crystal, space group, system, measured, functional, remark, result
PdNiSi₂, #11, under biaxial strain of +4.5% in the (001) plane, -, DFT (LDA), -, DOS within ~0.2 eV of EF 0.307 states/eV per atom
antifluorite magnesium stannide, #225, -, volume = 25.80 Å³/atom (diffraction), MACE-MPA-0 (machine-learned potential), -, volume 25.9 A^3/atom
CrSnTe₃, -, isolated sheet, -, DFT-PBEsol, -, net magnetic moment μ 0.60 Bohr magnetons per atom
MgSnGe₂N₄, #8, at 20 GPa, -, DFT-PBEsol, -, average electron effective mass 0.60 m_e
In2GaAsSb2, C2, -, -, DFT-PBEsol, -, DOS within ~0.4 eV of EF 0.461 states/eV per atom
Co6PtNi, P-6m2, -1.6% uniaxial strain along [0001], -, SevenNet-l3i5 (machine-learned potential), -, E_strained − E_unstrained 3.217 meV atom⁻¹; stress along the uniaxial loading direction (positive for tension) -5.607 GPa
cubic aluminum antimonide, -, -, smallest direct gap = 2.22 eV (zincblende), r2SCAN+D3(BJ), -, calculated minimum vertical band gap 2.125 eV
manganese disilicide (MnSi₂), #225, -, -, SevenNet-l3i5 (machine-learned potential), -, lowest ω_opt(Γ) (< 0 if imaginary) 238.0 1/cm
C40 chromium disilicide, -, -, smallest direct gap = 0.67 eV (optical absorption), optB88-vdW, -, calculated minimum vertical band gap 0.618 eV
monoclinic GaAlO₃, #12, under biaxial strain of -2% in the (001) plane, "GaAlO3 (alloy, R-3c): band gap = 6.45 eV (film, XPS energy-loss onset)", GLLB-SC, -, calculated band gap 6.32 eV
Cd3Sn5S8, Fmm2, -, -, vdW-DF-C09, doubtful, DOS within ~0.4 eV of EF 0.150 states/eV per atom
Ga₃Ge, #194, -, -, DFT-r2SCAN, -, volume 18.1 A^3/atom
Ba3HfTi2O9, Pmm2, -, -, DFT-r2SCAN, doubtful, hole conductivity effective mass (directional harmonic mean) 1.303 m_e
Ga₂Al₂P₃As, #6, "biaxially strained by +3.6% in the (100) plane, cell otherwise fixed", -, DFT (LDA), -, average electron effective mass 0.08 m_e
In₂AuGaP₄, #25, under biaxial strain of +1.2% in the (100) plane, -, PET-MAD-S 1.6 (machine-learned potential), -, E_strained − E_unstrained 2.182 meV atom⁻¹; mean in-plane stress σ∥ (positive = tensile) 1.256 GPa
Sc₂CO₅, #44, -, -, PBE+D3(BJ), -, ρ 3.256 g/cm³; mean nearest-neighbour distance 1.643 angstrom; unit cell dimension a 3.226 angstrom; b 4.360 angstrom; c 13.19 angstrom; mean first-shell distance at the Sc site 2.192 angstrom
ordered In₀.₅Ga₀.₅N, #115, -, -, RPBE, -, volume 14.1 A^3/atom
Fe₃AuZn₂, #164, -, -, DFT-PBEsol, -, DOS within ~0.2 eV of EF 0.635 states/eV per atom; spin polarisation in the vicinity of the Fermi level -43.31 %; largest single-site spin moment (m_max) 2.431 μB
ordered Si₀.₅Ge₀.₂₅Sn₀.₂₅, #115, "biaxially strained by +2% in the (001) plane, cell otherwise fixed", -, GFN1-xTB (tight binding), -, lowest ω_opt(Γ) (< 0 if imaginary) 53.36 1/cm
Ga₃PAs₂, #8, "ordered, space group Cm", -, PBE+D3(BJ), -, calculated band gap 0.87 eV
ZrMoN₂, #187, -, -, DFT (LDA), -, DOS within ~0.2 eV of EF 0.275 states/eV per atom
InHF₂, #123, under biaxial strain of -2.4% in the (001) plane, -, GW (G0W0 from PBE), -, calculated minimum vertical band gap 5.228 eV
copper indium diselenide (CuInSe₂), #160, under biaxial strain of -0.75% in the (101̄0) plane, unstrained CuInSe2 (I-42d): volume = 24.29 Å³/atom (diffraction), DFT-PBE, -, volume 25.2 A^3/atom
HfTa₃Si₄, #51, at 3 GPa, -, PW91, -, DOS within ~0.4 eV of EF 0.391 states/eV per atom